Calculations on monoclinic TaNb3As4P4 in Cm with PET-MAD-S 1.6 (machine-learned potential) yield a mean atomic volume of 17.2 Å³ per atom.

With r²SCAN, we obtain for the (010) surface plane of orthorhombic lutetium(III) selenide (Lu2Se3) in Immm (11.0 Å thick film) an average distance from each atom to its closest neighbor of 2.724 angstrom, a distance between the top and bottom atomic planes of the slab of 8.998 angstrom and a shortest interatomic distance d_min of 2.666 angstrom.

Calculations on C-site Al in dolomite CaMgC2O6 (substituted fraction x = 1/8) with r²SCAN yield a total spin moment per cell of 1 μB and a largest atomic spin magnetic moment of 0.262 μB.

With PET-OMat-S (machine-learned potential), we obtain for rhombohedral Ag3PS3 in R3c a heat of formation of -0.11 eV/atom.

With HSEsol, we obtain for neutral Nb on the Ta site in orthorhombic TaNbO5 in Pmc21 (periodic cell with 28 atoms) a computed largest energy gap near the Fermi level of 3.978 eV and a computed energy separation between the highest filled and lowest empty states of 3.978 eV.

Calculations on the (100) surface plane of tetragonal Zr3Ga2 in P4/mbm (7.3 Å thick film) with r²SCAN (remark: doubtful: it includes the strain energy of another functional's geometry) yield a surface energy per unit area of 2.15 J/m^2.

With WC, we obtain for the (001) surface plane of cubic palladium monosilicide (PdSi) in P213 (9.8 Å thick film) a workfunction of 4.64 eV.

Calculations on monoclinic In6P2SbAs3 in Pm with r²SCAN yield a mixing enthalpy with respect to Pmm2 In3PAs2 and Pmm2 In3PSb2 of 8.183 meV/atom.

Calculations on a nanosheet of monoclinic ordered MoSe0.5S1.5 in Cm (2 monolayers) with PBE+D3(BJ) (remark: doubtful) yield an electron affinity (EA) of 3.84 eV.

Calculations on Ga-site Co in rhombohedral GaAlO3 in R-3 (substituted fraction x = 1/8) with GGA-PBE yield a total spin moment per cell of 4 μB and a largest atomic spin magnetic moment of 2.999 μB.

With GGA-PBEsol, we obtain for the (110) surface plane of beta-zinc pyrovanadate in C2/m (10.1 Å thick film) a computed direct band gap of 2.372 eV.

Calculations on trigonal Ga2AlP2Sb in P3m1 with GGA-PBEsol yield a B0 of 71 GPa.

Calculations on TiGeSi in F222 with GGA-PBEsol yield a heat of formation of -0.58 eV/atom.

Calculations on the (110) surface of MnCoPdNi in Pmm2 (4.2 Å film) with revPBE (remark: doubtful: it includes the strain energy of another functional's geometry) yield a surface energy per unit area of 1.64 J/m^2.

Calculations on Sb substituting for Se (site 1 of 2) in Al2Se2ClBr in Pmm2 (under -1.2% of biaxial strain in the (001) plane (on the ordered crystal's own axes), 12.5% Sb) with PBE+D3(BJ) (remark: doubtful: the moment doesn't fit the electron count, so bands are partly filled on this k-mesh) yield a total spin moment per cell of 0.556 μB and a largest atomic spin magnetic moment of 0.097 μB.

With PET-OMat-S (machine-learned potential), we obtain for orthorhombic SiC3 in Imm2 a transverse wave speed cT in a polycrystalline solid of 8.166 km s⁻¹ and a Debye temperature from elastic constants of 1329 K.

With GGA-PBEsol, we obtain for the (11-20) surface of Si2CGe in R3m (8.5 Å film) an average distance from each atom to its closest neighbor of 2.067 angstrom, a distance between the top and bottom atomic planes of the slab of 8.585 angstrom and a shortest interatomic distance d_min of 1.784 angstrom.

Calculations on the (110) surface plane of β-tin in I41/amd (12.4 Å thick film) with PW91 yield a D(E) averaged from about 0.2 eV below to about 0.2 eV above EF of 0.570 states/eV per atom.

With PET-MAD-S 1.6 (machine-learned potential), we obtain for orthorhombic TlZn3 in Immm a mean atomic volume of 18.9 Å³ per atom.

Calculations on the (110) surface plane of monoclinic Fe3Ni2 in C2/m (11.2 Å thick film) with GGA-PBE yield a magnetization M of 1.80 μB/atom.

Calculations on a nanosheet of 1T'-molybdenum ditelluride (3 monolayers) with r2SCAN+rVV10 yield a computed bandgap of 0.00 eV. In the lab, MoTe2 (P21/m) shows a band gap of 0.01 eV (film, 1 layer, Arrhenius fit of resistance near charge neutrality).

Calculations on the (100) surface of tetragonal SrHfO3 in I4/mcm (5.7 Å film) with GGA-PBEsol yield a computed direct band gap of 3.862 eV. When SrHfO3 (Pnma) is measured, the band gap is 6.1 eV (film, spectroscopic ellipsometry).

Calculations on tetragonal CrTiHfN3 in I4mm with GGA-PBEsol yield a heat of formation of -1.48 eV/atom.

With GGA-PBE, we obtain for neutral Pb on the S site (site 3 of 3) in monoclinic Pb2Sn4S3Se3 in Pm (periodic cell with 24 atoms) a computed energy separation between the highest filled and lowest empty states of 0.000 eV.

Calculations on the (10-10) surface plane of trigonal FeCo2Si6 in P-3m1 (9.8 Å thick film) with GGA-PBEsol (remark: doubtful) yield a surface energy per unit area of 2.14 J/m^2.

Calculations on 3R-tantalum disulfide in R3m with PBE+D3(BJ) yield a heat of formation of -1.19 eV/atom. Experiment gives TaS2 (phase not stated) a formation enthalpy of -354 kJ/mol (298.15 K).

Calculations on the (010) surface plane of monoclinic rhodium silicide (RhSi) in P21/c (6.9 Å thick film) with SCAN yield a D(E) averaged from about 0.2 eV below to about 0.2 eV above EF of 0.294 states/eV per atom.

With GGA-PBE, we obtain for Nb2CN in P4/mmm a D(E) averaged from about 0.2 eV below to about 0.2 eV above EF of 0.410 states/eV per atom and a ⟨vF⟩ of 8.427 10⁵ m/s.

With GGA-PBEsol, we obtain for Al8C3Si2Ge in Cm (remark: doubtful: it includes the strain energy of another functional's geometry) a heat of formation of 0.17 eV/atom.

With r2SCAN+D3(BJ), we obtain for tetragonal CaSn2CuO4 in P4mm a mean atomic volume of 14.5 Å³ per atom.

With HSE06@PBE, we obtain for the (110) surface plane of orthorhombic Li3PS2Se2 in Fmm2 (14.4 Å thick film) (remark: doubtful: the step to a band edge, which was taken from another method's bands, may not hold here) an electron affinity (EA) of 3.45 eV.

Calculations on tetragonal Mo3WGe4Si4 in I4mm with GGA-PBEsol yield a computed bandgap of 0.00 eV.